First-principles data

PBEsol run on Hf3TaC4 (space group P4/mmm) finished: bulk modulus K = 272 GPa
PBEsol run on hcp elemental rubidium finished: bulk modulus K = 3 GPa [observed: Rb (cubic, Im-3m): bulk modulus 2.6 GPa (298 K)]
SevenNet-l3i5 (machine-learned potential) run on Ti2CoZnCa6O12 (space group R32) finished: bulk modulus K = 110 GPa
revPBE run on Cu (space group Fm-3m) finished: bulk modulus K = 127 GPa [observed: bulk modulus 137 GPa (300 K)]
vdW-DF-cx run on titanium(III) nitride (TiN) finished: bulk modulus K = 290 GPa [observed: bulk modulus 318 GPa (rock-salt)]
PET-OMat-S (machine-learned potential) run on CrTi2N3 (space group P-3m1) finished: bulk modulus K = 237 GPa
r2SCAN run on B20 rhodium monosilicide (space group P213) finished: bulk modulus K = 245 GPa
PBE run on W (space group Im-3m) finished: bulk modulus K = 303 GPa [observed: bulk modulus 311 GPa (bcc)]
SevenNet-l3i5 (machine-learned potential) run on MgOsO3 (space group R-3) (remark: doubtful: it relaxed to a cell whose proportions differ from the given one's by over 8%) finished: bulk modulus K = 138 GPa
PBEsol run on cubic boron monophosphide finished: bulk modulus K = 169 GPa [observed: bulk modulus 173 GPa]
PET-OMat-S (machine-learned potential) run on Ni2PtCoSi4 (space group Pm) finished: bulk modulus K = 174 GPa
PET-MAD-S 1.6 (machine-learned potential) run on 4H-carborundum (space group P63mc) finished: bulk modulus K = 206 GPa [observed: bulk modulus 220 GPa (4H, 300 K, adiabatic, from measured elastic constants)]
SevenNet-l3i5+D3(BJ) (machine-learned potential) run on In2GaAlO6 (space group P-6m2) finished: bulk modulus K = 178 GPa
SevenNet-l3i5 (machine-learned potential) run on NbTa2K3O9 (space group P-3m1) finished: bulk modulus K = 181 GPa
PBEsol run on NaCdO2 (space group P4/mmm) finished: bulk modulus K = 102 GPa
PET-MAD-S 1.6 (machine-learned potential) run on AlAuS3 (space group Cc) finished: bulk modulus K = 41 GPa
PBEsol run on Rh3Nb (space group Pm-3m) finished: bulk modulus K = 284 GPa
SevenNet-l3i5 (machine-learned potential) run on Eu2STe (space group P4/mmm) finished: bulk modulus K = 37 GPa
PBEsol run on zirconium orthogermanate (ZrGeO4) (space group Cmmm) finished: bulk modulus K = 218 GPa [observed: ZrGeO4 (I41/a): bulk modulus 238 GPa]
r2SCAN run on elemental tantalum (Ta) (space group Im-3m), under 2 GPa finished: bulk modulus K = 212 GPa [observed: Ta (Im-3m) at ambient pressure: bulk modulus 200 GPa]
PBEsol run on rock-salt scandium(III) nitride (space group Fm-3m) finished: bulk modulus K = 214 GPa [observed: bulk modulus 221 GPa (powder, synchrotron XRD in a diamond anvil cell to 53.9 GPa)]
PET-OMat-S+D3(BJ) (machine-learned potential) run on CuPt-ordered AlGaAs2 finished: bulk modulus K = 70 GPa
MACE-MPA-0 (machine-learned potential) run on Ti2TaNbO8 (space group C2/m) finished: bulk modulus K = 196 GPa
SevenNet-l3i5 (machine-learned potential) run on vacancy-ordered double perovskite caesium hexachloromolybdate(IV) finished: bulk modulus K = 10 GPa
PBEsol run on L12 PdCu3 (space group Pm-3m), on the lattice of AuCu3 finished: bulk modulus K = 136 GPa
vdW-DF-C09 run on Cs2HgS (space group Fm-3m) finished: bulk modulus K = 26 GPa
PET-OMat-S (machine-learned potential) run on TiTaRuAl (space group P4mm) finished: bulk modulus K = 155 GPa
MACE-MPA-0+D3(BJ) (machine-learned potential) run on Al2TeSe (space group R3m) finished: bulk modulus K = 30 GPa
PBE+D3(BJ) run on Ti2S3Se (space group P3m1), cell parameters taken from Hf2S3Se finished: bulk modulus K = 13 GPa
MACE-MPA-0 (machine-learned potential) run on Hf2LaKO6 (space group P4/mmm) finished: bulk modulus K = 172 GPa
SevenNet-l3i5 (machine-learned potential) run on Ti3HfSi8 (space group C222) finished: bulk modulus K = 153 GPa
PET-OMat-S (machine-learned potential) run on W2SO9 (space group Cmmm) finished: bulk modulus K = 160 GPa